Computed values

cubic cesium lead bromide (-4.5% uniaxial strain along [001], other dimensions held) was studied in PET-OMAD-S (machine-learned potential), where its strain-induced change in total energy equals 15.51 meV atom⁻¹ and its tension-positive uniaxial stress equals -2.983 GPa.
silicon [C2/m] was studied in DFT-LDA, where its wavenumber of the lowest-lying optical phonon at the Brillouin zone centre (negative if imaginary) equals 80.53 cm-1.
HfTiTa₂Si₈ [P2] (+6.75% shear strain between [001] and [010]) was studied in GGA-PBEsol, where its calculated band gap E_g equals 0.0 eV.
Within HISS, β-zirconium monosilicide (-1% uniaxial strain along [001]) is found to have a calculated band gap E_g of 0.0 eV. As measured, unstrained ZrSi (phase not stated) has a band gap of 0 eV (metallic, no gap).
Within r2SCAN meta-GGA, Ca2ScTaO6 [P4/mmm] is found to have a D_calc of 5.162 g/cm^3, an average nearest-neighbor distance ⟨d_NN⟩ of 2.107 Å, a lattice parameter a of 4.000 Å, a unit cell dimension c of 8.085 Å and a ⟨d_NN⟩ (Ca site, 12-fold coordination) of 2.854 Å.
Within r²SCAN+rVV10, PdPtCu2O4 [P2/m] (-2% uniaxial strain along [001]) is found to have a calculated band gap E_g of 0.0 eV.
HfCo₄Ga₃ [I4/mmm] was studied in GGA-PBEsol, where its formation enthalpy equals -0.4 eV atom⁻¹.
Mg₄Rh₈Al₃Si [Pm3̄m] was studied in OFR2 (remark: doubtful: it includes the strain energy of another functional's geometry), where its formation enthalpy equals -0.8 eV atom⁻¹.
Cd3AsCl3 [Pm] was studied in GGA-PBEsol, where its mean atomic volume equals 31 Å³/atom. Measurements on Cd3AsCl3 (Pnma) find a volume of 26.93 Å³/atom (diffraction).
CoCuAl [I4mm] was studied in GGA-PBEsol, where its mean atomic volume equals 12 Å³/atom.
LuTaSe₄ [P2/c] was studied in r2SCAN meta-GGA, where its calculated band gap E_g equals 0.8 eV.
Within PET-OMat-S (machine-learned potential), RuNi₃Pt₂ [P3m1] is found to have an elastic constant C44 of 70.28 GPa, a VRH Poisson's ratio of 0.323, a polycrystalline P-wave velocity of 4.988 km s⁻¹, a transverse wave speed c_T in a polycrystalline solid of 2.550 km s⁻¹ and a Debye temperature derived from elastic moduli of 360.1 K.
ordered Hg₀.₂₅Mg₀.₇₅S [R3m] was studied in r2SCAN meta-GGA, where its calculated band gap E_g equals 1.7 eV.
Within vdW-DF2, NbCu₈ [I4/mmm] (remark: doubtful: it includes the strain energy of another functional's geometry) is found to have a formation enthalpy of 0.2 eV atom⁻¹.
Within evGW0@r²SCAN, ordered Cd₀.₇₅Hg₀.₂₅Te [Fmm2] (+0.75% uniaxial strain along [110]) is found to have a calculated band gap E_g of 1.1 eV. As measured, Cd0.75Hg0.25Te (alloy, F-43m) has an optical gap of 1.03 eV (film, electrodeposited, annealed at 300 C, optical absorption).
TaIrCoCu [F-43m] was studied in MACE-MPA-0 (machine-learned potential), where its wavenumber of the lowest-lying optical phonon at the Brillouin zone centre (negative if imaginary) equals 143.8 cm-1.